SCAN predicts that ZrFeRhTl in F4̄3m has an electronic DOS in a window of about ±0.2 eV centered on the Fermi energy of 0.314 states/eV per atom and a mean magnitude of the group velocity on the Fermi surface of 2.021 10⁵ m/s.

DFT-PBEsol predicts that Cr4N in Pm-3m has an electronic DOS in a window of about ±0.2 eV centered on the Fermi energy of 1.261 states/eV per atom, a shear modulus (VRH average) of 117.9 GPa, an E_Hill of 312.4 GPa, an elastic stiffness coefficient c11 of 580.8 GPa, an elastic stiffness coefficient c12 of 155.7 GPa and an elastic stiffness coefficient c44 of 77.73 GPa.

hybrid DFT (HSE06) predicts that Sn₃PtS₃Se₅ in P3m1 has a calculated lowest direct bandgap of 1.630 eV.

r²SCANh gives LuBiC3N6 in R3 (+1% biaxial strain in the (0001) plane) a calculated band gap Eg of 3.9 eV.

DFT (r2SCAN) gives AlCu₇ in P2/m a lattice constant a of 4.364 Å, a length of lattice vector b of 2.611 Å, a lattice parameter c of 8.480 Å, a density of 8.277 g/cm³, a mean nearest-neighbour distance of 2.531 Å and a β (conventional cell) of 101.5 deg.

hybrid DFT (HSE06) gives Mg₂SnHg₂Te₅ in R3m an electronic DOS in a window of about ±0.2 eV centered on the Fermi energy of 0.118 states/eV per atom.

GAM gives lutetium oxyfluoride (LuOF) in R3̄m (constrained to the TbOF lattice) a calculated band gap Eg of 4.9 eV.

optB88-vdW gives Sr₂PtCoSi₂ in P4̄m2 (remark: doubtful: it relaxed to a cell whose proportions differ from the given one's by over 8%) an average volume per atom of 23 Å3/atom.

SevenNet-l3i5 (machine-learned potential) predicts that Mn₆InGa₃Al₂ in Cm has a formation energy per atom of -0.1 eV/atom.

DFT-PBEsol predicts that antiperovskite Ba₃SnO (+1.2% (110) biaxial strain) has an average volume per atom of 32 Å3/atom. Measurements on unstrained Ba3SnO (Pm-3m) find a volume of 32.34 Å³/atom (diffraction).

MACE-MPA-0 (machine-learned potential) gives CoRu₈ in I4/mmm (remark: without LO-TO splitting) a maximum zone-center phonon frequency (no LO-TO splitting) of 197 cm⁻¹.

DFT-PBEsol gives Sr2GeS3 in C2/c an onset energy of strong light absorption (abs. coeff. 10/μm) of 2.470 eV, an optical reflectivity at a wavelength of 589 nm of 27.45 %, a refractive index at a wavelength of 589 nm of 3.201, an optical extinction coefficient at a wavelength of 589 nm of 0.001, a refractive index at a wavelength of 193 nm of 1.633 and an optical extinction coefficient at a wavelength of 193 nm of 1.533.